First-principles data

Formula, Space group, System, Method, Remark, Result, lab value
barium strontium gold phosphide BaSrAuP, F-43m, -, rSCAN, -, theoretical direct band gap 1.132 eV, -
lanthanum lutetium oxide LaLuO3, Pnma, "+2% [100] uniaxial strain, lateral dimensions fixed", GGA-PBEsol, -, lowest zone-centre optic mode frequency (negative when imaginary) 70.64 1/cm; mean electronic dielectric constant ε∞ 4.762; static refractive index n(0) averaged over directions 2.182, -
strontium indium tin oxide SrIn2SnO6, R3, -, HSE06+BSE, -, refractive index at 589 nm including excitonic effects 2.116, -
Fe6AlGaSi4, I4/mmm, -, TPSS, doubtful: it includes the strain energy of another functional's geometry, formation energy per atom -0.51 eV atom⁻¹, -
La-Y-Cd compound LaY2Cd, P4/mmm, -, HSE06, -, theoretical energy band gap 0.00 eV, -
Ti3Ir, Fm-3m, -, HSE06, -, theoretical energy band gap 0.00 eV, "Ti3Ir (Pm-3n): band gap = 0 eV (a metal, no gap)"
BaSrPBr, R3m, -, GGA-PBEsol, -, "lowest zone-centre optic mode frequency (negative when imaginary) 62.56 1/cm; mean electronic dielectric constant ε∞ 5.813; lattice thermal conductivity at 300 K, averaged over x, y and z 1.471 W/(m K); phonon thermal conductivity perpendicular to the c-axis at 300 K 1.790 W/(m K); κL,c(300 K) 0.833 W/(m K); orientation-averaged phonon thermal conductivity at 300 K for isotopically pure material 1.479 W/(m K)", -
AlGa, R-3m, -, GGA-PBEsol, -, electron-phonon resistivity at 300 K 5.2 μΩ·cm, -
silver gallium iodide AgGaI4, I-4, -, MACE-MPA-0 (machine-learned potential), -, atomic volume 45.1 Å³ per atom, -
Ni2Cu2Sn, I4mm, -, vdW-DF-cx, -, DOS near EF (about ±0.2 eV) 0.613 states/eV per atom, -
zirconium indium gallium nitride Zr6InGa2N3, C2/m, with the lattice vectors of Zr6AlGa2N3, GGA-PBEsol, -, lowest zone-centre optic mode frequency (negative when imaginary) 88.51 1/cm, -
AuCu2SbS4, I-42m, under uniaxial strain of -2% in the [001] direction, PBEsol+D3, -, DOS near EF (about ±0.2 eV) 0.144 states/eV per atom, -
lanthanum molybdenum oxide La3MoO6, R-3, -, LAK, not the ground state; doubtful: it includes the strain energy of another functional's geometry, formation energy per atom -3.35 eV atom⁻¹, -
cadmium zinc sulfide CdZn3S4, P-4m2, -, r²SCAN, -, static dielectric constant 8.8, -
GeSi4C, Cm, -, HSE06, -, DOS near EF (about ±0.4 eV) 0.049 states/eV per atom, -
LaYSe3, Pnma, -, PET-OMat-S+D3(BJ) (machine-learned potential), without LO-TO splitting, ω_max(Γ) 211 1/cm, -
L12 Fe3Ga, Pm-3m, "biaxial ε∥ = -1%, (001) plane", HSE03, without LO-TO splitting, ω_max(Γ) 278 1/cm, -
gold palladium antimonide AuPdSb, F-43m, -, r²SCAN, -, DOS near EF (about ±0.2 eV) 0.454 states/eV per atom; mean Fermi speed 8.404 10⁵ m/s, -
vanadium niobium molybdenum phosphide VNbMoP3, R3, -, PET-MAD-S 1.6 (machine-learned potential), -, "C44 170.3 GPa; Poisson's ratio νH in the Hill approximation 0.216; polycrystalline longitudinal sound velocity 7.450 km/s; speed of sound (shear waves, polycrystal) 4.483 km/s; Debye temperature from elastic constants 604.7 K", -
lead silicide Pb3Si, Pmma, -, GGA-PBEsol, -, atomic volume 35.2 Å³ per atom, -
zinc-blende AlSb, -, shear strain of +1.5% between the [110] and [001] directions, GGA-PBEsol, -, lowest zone-centre optic mode frequency (negative when imaginary) 310.9 1/cm, -
gallium carbide Ga4C3, R-3m, -, GGA-PBEsol, without LO-TO splitting, ω_max(Γ) 673 1/cm, -
CsRb2KAu2Bi2, Pm, -, GGA-PBEsol, -, GH 5.84 GPa; Hill-averaged Young's modulus 15.44 GPa; highest zone-center phonon frequency of the computed cell 151.4 1/cm; mixing energy relative to CsK3Au2Bi2 and CsRb3Au2Bi2 in the Pm structure -0.114 meV atom⁻¹; Poisson's ratio νH in the Hill approximation 0.322; polycrystalline longitudinal sound velocity 1.884 km/s, -
titanium silver fluoride TiAgF6, P-1, "(001)-plane biaxial strain: +1.5%, cell clamped out of plane", GGA-PBEsol, -, lowest zone-centre optic mode frequency (negative when imaginary) 63.44 1/cm, -